Calculated properties

compound	symmetry	system	observed	functional	remark	result
ordered TiAl0.5Ga0.5O3	#146	-	-	MACE-MPA-0 (machine-learned potential)	-	G_Hill 68.12 GPa; VRH-averaged elastic modulus E 181.5 GPa; elastic tensor component C11 318.2 GPa; elastic tensor component C12 175.1 GPa; elastic tensor component C13 116.9 GPa; elastic tensor component C33 219.6 GPa
MnSb	-	(11-20) film, about 8 Å thick, with Ti for the outermost Mn	-	PBE	-	WF 4.09 eV
mercury selenide (HgSe)	-	film with its surfaces parallel to the (110) planes, ca. 9 Å thick, outermost selenium exchanged for sulfur	-	HSE06	-	CBM depth below vacuum 4.68 eV
γ-GaSe	R3m	Ge substituting for Ga (site 2 of 2), 1 in 14	-	LDA	doubtful: it includes the strain energy of another functional's geometry	substitution energy 1.64 eV
GeTiO4(100) surface	#113	6.8 Å thick	-	PBE	-	ionization potential (IP) 7.95 eV
ordered Mg0.5Zn0.5O	#156	-	Mg0.5Zn0.5O (alloy, P63mc): band gap 4.5 eV (film)	LDA	-	calculated smallest direct gap 1.501 eV
HfSSe	Cm	sheet, 1 layer	-	rev-vdW-DF2	-	ionization potential (IP) 5.91 eV
W2SSe2Te	P3m1	-	-	r2SCAN+D3(BJ)	-	calculated largest eigenvalue gap in the neighborhood of the Fermi level 0.778 eV; calculated HOMO-LUMO gap 0.778 eV
6R-CaGe2	R-3m	(11-20) surface, 8.0 Å film	-	LAK	-	WF 3.72 eV
2H-Si0.5Ge0.5(11-20) surface	-	7.9 Å thick hydrogen-passivated film	-	r2SCAN	-	CBM depth below vacuum 2.94 eV
Ni2PtFe(11-20) surface	#187	6.6 Å thick	-	PBE	-	average nearest-neighbor distance ⟨dNN⟩ 2.467 Å; slab thickness d between the centres of the outermost atoms 5.366 Å; separation of the closest pair of atoms 2.399 Å
PdTa2Se6	-	chlorine incorporated on the selenium sublattice (Cl_Se) (site 3 of 3) in a sheet, 16.7% Cl doping	-	optB88-vdW	-	DOS within ~0.4 eV of EF 0.287 states/eV per atom
ordered Ga0.5Al0.5P0.5Sb0.5(11-20) surface	#156	8.2 Å thick	-	LAK	-	CBM depth below vacuum 3.66 eV
Ag4CsSe3	#123	bromine incorporated on the selenium sublattice (Br_Se) (4-fold site), substitution level 1/12	-	vdW-DF-C09	-	DOS within ~0.4 eV of EF 0.312 states/eV per atom
ordered Na2Si0.5Ge0.5O3	#8	-	-	PBE	-	formation energy -2.05 eV/atom
PbZnSc2(110) surface	#123	4.9 Å thick	-	PBEsol	-	average nearest-neighbor distance ⟨dNN⟩ 2.818 Å; slab thickness d between the centres of the outermost atoms 3.393 Å; separation of the closest pair of atoms 2.759 Å
WMoN2	P3m1	(11-20) surface, 8.7 Å film	-	PET-OMAD-S (machine-learned potential)	-	specific surface energy 1.59 J m-2
chromium silicon telluride (CrSiTe3)	#148	2D form, 1-layer slab	-	r2SCAN+rVV10	-	directional harmonic mean hole mass ⟨1/mh*⟩⁻¹ 0.226 m_0; highest spin moment of any atom 3.293 μ_B
M'-type yttrium tantalate(010) surface	-	5.5 Å thick	-	PET-OMAD-S (machine-learned potential)	-	specific surface energy 0.69 J m-2
ordered MoS1.5Se0.5	#11	tellurium incorporated on the selenium sublattice (Te_Se), substitution level 1/4	MoS1.5Se0.5 (alloy, P63/mmc): optical gap 1.79 eV (1 layer, photoluminescence)	r2SCAN	-	calculated largest eigenvalue gap in the neighborhood of the Fermi level 0.851 eV; calculated HOMO-LUMO gap 0.851 eV
ordered Ga0.2Al0.4In0.4Sb	#8	-	-	PBEsol+D3(BJ)	doubtful: it includes the strain energy of another functional's geometry	enthalpy of mixing ΔH_mix from the Imm2 end members GaAl4Sb5 and GaIn4Sb5 1.032 meV/atom
ordered Cd0.5Zn0.5O(010) surface	#8	5.1 Å thick	-	PBE	-	average nearest-neighbor distance ⟨dNN⟩ 1.979 Å; slab thickness d between the centres of the outermost atoms 3.548 Å; separation of the closest pair of atoms 1.867 Å
ordered Sn0.5Ge0.5S0.5Se0.5	#160	-	-	PET-OMAD-S (machine-learned potential)	-	G_Hill 25.29 GPa; VRH-averaged elastic modulus E 64.04 GPa; elastic tensor component C11 90.34 GPa; elastic tensor component C12 26.41 GPa; elastic tensor component C13 33.63 GPa; elastic tensor component C33 53.30 GPa
tin monoxide (SnO)	#31	2D form, N = 4 layers	SnO (P4/nmm): ionisation energy 4.65 eV (film, p-type, measured in air, photoelectron spectroscopy in air)	optB88-vdW	-	ionization potential (IP) 5.15 eV
tellurium-I(0001) surface	-	9.9 Å thick	Te (hexagonal, P3121): work function 4.95 eV	PBE+D3(BJ)	-	WF 4.46 eV
niobium (Nb)	-	substitutional tungsten (W_Nb), substitution level 1/32	-	r2SCAN	-	DOS within ~0.4 eV of EF 1.346 states/eV per atom
Sb2SeTe2	R3m	sheet, 1 layer	-	HSE06	doubtful	CBM depth below vacuum 4.05 eV
ordered In0.5Ga0.5Sb	#156	-	-	PET-MAD-S 1.6+D3(BJ) (machine-learned potential)	-	elastic tensor component C44 20.24 GPa; polycrystalline Poisson's ratio ν (Hill average) 0.273; HV (empirical estimate) 3.725 GPa; polycrystalline longitudinal sound velocity 3.740 km/s; aggregate shear-wave velocity VS 2.089 km/s; Debye temperature derived from elastic moduli 219.4 K
In2Al3YN6	#156	oxygen incorporated on the nitrogen sublattice (O_N) (site 1 of 6), substitution level 1/24	-	PBE	doubtful	total spin moment per cell 0.054 μ_B; highest spin moment of any atom 0.009 μ_B
Hf3CN2	#164	phosphorus incorporated on the carbon sublattice (P_C), substitution level 1/4	-	BLYP	-	DOS within ~0.4 eV of EF 0.286 states/eV per atom
gadolinium oxyselenide (Gd2O2Se)	#164	(11-20) surface plane, 3.9 Å thick	-	PBEsol	-	CBM depth below vacuum 2.77 eV
VSSe	P3m1	sheet, 1 layer	-	PBE+D3(BJ)	doubtful	formation energy -0.72 eV/atom